How well do first-principles methods describe Cs2CdI4 (P21/m)?

Volume: calculated: DFT-PBE 54.24 Å³/atom | experiment: 48.51 Å³/atom (diffraction)